Simulation summary

[DFT (PBEsol)] 9R-BaRuO3 (space group R-3m), -3.6% uniaxial strain along [11-20]: atomic volume = 13.2 Å3/atom; vs measured: unstrained BaRuO3 (R-3m): volume = 13.78 Å³/atom (diffraction)
[r2SCAN+SOC] ReB2 (space group R-3m, rhombohedral): atomic volume = 8.9 Å3/atom; vs measured: ReB2 (P63/mmc): volume = 9.08 Å³/atom (diffraction)
[DFT (PBEsol)] GaAlIn2S6 (space group P1, triclinic): atomic volume = 23.4 Å3/atom
[r2SCAN meta-GGA] GaPdLi2 (space group F-43m, cubic): atomic volume = 13.9 Å3/atom